First-principles data

Task: estimate the SevenNet-0 (machine-learned potential) result for tetragonal Sr2MgAl (P4mm).
Answer: enthalpy of formation -0.04 eV/atom

Q: What does AM05 give for hexagonal Pd6GeSi2 (P-6)?
A: The enthalpy of formation is -0.74 eV/atom.

Task: estimate the GAM result for rhombohedral BaIrNiGa (R3m).
Answer: enthalpy of formation -0.09 eV/atom

Task: estimate the HSE06 hybrid DFT result for orthorhombic PdAuNiIn (Pmmm).
Answer: computed Eg 0.00 eV

Task: estimate the PET-OMat-S (machine-learned potential) result for tetragonal Sn4CdTe5 (I4/m) (remark: without LO-TO splitting).
Answer: top zone-centre optical mode 101 cm^-1

Task: estimate the vdW-DF3-opt2 result for tetragonal Mo4C (I41/amd) (remark: doubtful: it includes the strain energy of another functional's geometry).
Answer: enthalpy of formation 0.24 eV/atom

Q: What does HSE06 hybrid DFT give for tetragonal Cs5AuO2Se (P4/mmm)?
A: The computed Eg is 2.29 eV.

Task: estimate the PET-OMat-S (machine-learned potential) result for hexagonal HfTa2V3N6 (P-6m2).
Answer: cell volume per atom 9.9 Å3/atom

Q: What does GGA-PBEsol give for orthorhombic AgSbS (Pnma)?
A: The cell volume per atom is 26.1 Å3/atom.

Q: What does rVV10 give for rhombohedral GeSc2STe3 (R3m) ((0001) biaxial strain, ε = +1%)?
A: The lowest ω_opt(Γ) (< 0 if imaginary) is 33.03 cm^-1.

Q: What does GGA-PBEsol give for Pb3Sn2HgTe6 (C2/m)?
A: The lowest ω_opt(Γ) (< 0 if imaginary) is 19.50 cm^-1.

Q: What does DFT-LDA give for Heusler LuCu2In (Fm-3m)?
A: The cell volume per atom is 16.2 Å3/atom.
As measured, it has a volume of 17.24 Å³/atom (diffraction).

Q: What does HSE06 hybrid DFT give for tetragonal CaPbMo2O8 (I-4)?
A: The computed Eg is 3.86 eV.

Q: What does rev-vdW-DF2 give for 1T-HfTe2 (P-3m1) (at a pressure of 1 GPa) (remark: without LO-TO splitting)?
A: The top zone-centre optical mode is 184 cm^-1.

Task: estimate the rVV10 result for rhombohedral Ge2BiSbSe6 (R3).
Answer: enthalpy of formation -0.28 eV/atom

Q: What does GGA-PBEsol give for orthorhombic ordered Ga0.2Al0.8As (Imm2)?
A: The static k value is 12.2.

Task: estimate the DFT-LDA result for tetragonal CoNi2Ga3 (P4/mmm).
Answer: enthalpy of formation -0.37 eV/atom

Task: estimate the r2SCAN meta-GGA result for PbSO (P21212) (remark: doubtful: the cell and its end members may not have kept one structure).
Answer: mixing enthalpy with respect to Pbcn PbO2 and Pbcn PbS2 69.48 meV atom⁻¹

Q: What does PET-OMAD-S (machine-learned potential) give for monoclinic CaMg2Sb2 (C2/m)?
A: The G_Hill is 26.56 GPa, the VRH-averaged elastic modulus E is 65.18 GPa, the Hill-averaged Poisson ratio is 0.227, the polycrystalline P-wave velocity is 4.345 km s⁻¹, the S-wave velocity of the polycrystalline material is 2.582 km s⁻¹ and the Debye temperature from elastic constants is 281.3 K.
In the lab, CaMg2Sb2 (P-3m1) shows a longitudinal speed of sound of 4.33 km/s (polycrystal) and a transverse speed of sound of 2.716 km/s (polycrystal).

Task: estimate the optPBE-vdW result for orthorhombic Sr2Mg2SiGe (Pmc21).
Answer: Debye temperature from elastic constants 337.9 K

Q: What does MACE-MPA-0 (machine-learned potential) give for Mg2Sc2Ni (I4/mmm) (+2% biaxial strain in the (001) plane) (remark: without LO-TO splitting)?
A: The top zone-centre optical mode is 243 cm^-1.

Q: What does HSE06 hybrid DFT give for monoclinic In3Al2SbSe6 (C2/m)?
A: The enthalpy of formation is -0.53 eV/atom.

Task: estimate the r2SCAN meta-GGA result for trigonal In2Al4N3As3 (P3m1) (in the In2Al4N3P3 lattice).
Answer: lowest ω_opt(Γ) (< 0 if imaginary) 37.22 cm^-1

Q: What does vdW-DF3-opt2 give for tetragonal HfZrW2V4Ge4 (I4mm)?
A: The density of states N(E) averaged over approximately EF ± 0.4 eV is 0.615 states/eV per atom.